HSE06 gives C₆H₈Cl₂N₂Pt [P2/c] a calculated smallest valence-to-conduction band gap at the same k-point of 3.036 eV. PET-MAD-S 1.6 (machine-learned potential) predicts that tetragonal YNbO4 [I41/a] (-1% biaxial strain in the (001) plane) has a volume per atom of 12.2 A^3/atom. Experimentally, unstrained YNbO4 (C2/c) has a volume of 12.36 Å³/atom (diffraction). PBEsol gives Hf7Co6 [R-3m] a heat of formation of -0.31 eV/atom. LDA gives NiIr₂Si₂ [P3̄m1] a volume per atom of 13.2 A^3/atom. PBEsol gives Sc₂O₃ [Pbca] a conduction-band effective mass of 2.44 m_0. PBEsol gives NaLuTe2 [R-3m] a volume per atom of 29.7 A^3/atom. MACE-MPA-0 (machine-learned potential) gives Gd₄BiSbN₄ [P4/mmm] (remark: doubtful: it relaxed to a cell whose proportions differ from the given one's by over 8%) a heat of formation of -0.88 eV/atom. SevenNet-0 (machine-learned potential) predicts that LiScBi₂O₆ [R3] has an incompressibility of 58 GPa. r2SCAN predicts that VAu₄ [C2/m] (biaxially strained by -0.8% in the (001) plane) has a DOS near EF (about ±0.4 eV) of 0.455 states/eV per atom, a highest spin magnetic moment among all atomic sites of 2.428 μ_B, a strain energy Es of 1.167 meV atom⁻¹ and a mean in-plane stress (negative in compression) of -1.353 GPa. When unstrained VAu4 (I4/m) is measured, the ordered moment is 1 μB (for V, pulsed-field magnetization). r2SCAN predicts that CoPd₂Sb₈ [P1̄] has a volume per atom of 23.6 A^3/atom. mBEEF predicts that TbPtC₂ [Amm2] ([100] axis strained uniaxially by -2%) has a calculated band-gap energy of 0.00 eV. HISS gives Sr₂Pd₃CuBi₄ [P4̄m2] a calculated band-gap energy of 0.00 eV.